Simulation summary

## V7Se8 (space group P-3m1)
r2SCAN+D4 results
theoretical E_gap: 0.00 eV

## YAu4P2F (space group C2/m)
r2SCAN+rVV10 results
theoretical E_gap: 0.00 eV

## Ag2GeS3 (space group Cmc21)
HSE06 results
theoretical E_gap: 1.64 eV
measured: band gap = 1.98 eV (optical absorption edge)

## In5BiSe (space group P3)
r2SCAN+rVV10 results
theoretical E_gap: 0.00 eV

## pyroxene-type BiGaO3
G0W0 with spin-orbit coupling results
theoretical E_gap: 3.30 eV

## beta-TeO2 (space group Pbca)
r2SCAN+rVV10 results
theoretical E_gap: 2.56 eV
measured: optical gap = 3.7 eV (optical absorption)

## LiMgIrH6 (space group F-43m)
r2SCAN results
theoretical E_gap: 3.88 eV

## MnTc3O8 (space group C222)
r2SCAN results
theoretical E_gap: 0.00 eV

## Ba4Zn3Fe2Si3O16 (space group P1)
HSE06 results
theoretical E_gap: 4.25 eV

## K2Ba4Sr2Cr2ZrTiRu4O24 (space group C2/m)
HSE06 results
theoretical E_gap: 2.02 eV

## Zn2In2Se5 (space group C2)
r2SCAN+rVV10 results
theoretical E_gap: 1.41 eV

## BaSc2O4 (space group C2/c)
HSE06 results
theoretical E_gap: 5.60 eV

## ZnAlGeN3 (space group P2_1)
r2SCAN results
theoretical E_gap: 3.10 eV

## Mg2RuO4 (space group P4_122)
r2SCAN results
theoretical E_gap: 0.55 eV

## Zn3GeO5 (space group P6_3/mmc)
r2SCAN results
theoretical E_gap: 1.11 eV

## Y2Ga3 (space group Immm)
r2SCAN results
theoretical E_gap: 0.00 eV

## Mg2MnWN4 (space group P6_3/mmc)
HSE06 results
theoretical E_gap: 0.56 eV

## LaNbF7 (space group P1)
r2SCAN+rVV10 results
theoretical E_gap: 2.62 eV

## Ag2RuCO2F6 (space group P-1)
r2SCANh results
theoretical E_gap: 1.90 eV

## YTiRuO6 (space group P-31c)
HSE06 results
theoretical E_gap: 2.60 eV

## FeCo2Pd2 (space group I4/mmm)
r2SCAN results
theoretical E_gap: 0.00 eV

## Y4B (space group Pmma)
r2SCAN results
theoretical E_gap: 0.00 eV

## Rh(BF4)F2 (space group C2/m)
r2SCAN results
theoretical E_gap: 1.28 eV

## Y5C3P (space group P2_1/m)
r2SCAN results
theoretical E_gap: 0.00 eV

## ScOBr (space group Pmmn)
HSE06 results
theoretical E_gap: 4.81 eV

## KOsBeH7 (space group P-1)
r2SCAN results
theoretical E_gap: 4.10 eV

## Li4AsH (space group Cmc21)
HSE06 results
theoretical E_gap: 2.34 eV

## Ag2InGe (space group P2_1/m)
r2SCAN results
theoretical E_gap: 0.00 eV

## ScTiOsO6 (space group P321)
r2SCAN+U results
theoretical E_gap: 1.27 eV

## wurtzite CdO
HSE06 results
theoretical E_gap: 1.11 eV
measured: CdO (Fm-3m): optical gap = 2.1 eV (mostly optical values, may exceed electronic gap)

## TlRuO4 (space group P2/c)
HSE06 results
theoretical E_gap: 1.70 eV

## CoPd2In3 (space group P-3m1)
PBEsol results
theoretical E_gap: 0.00 eV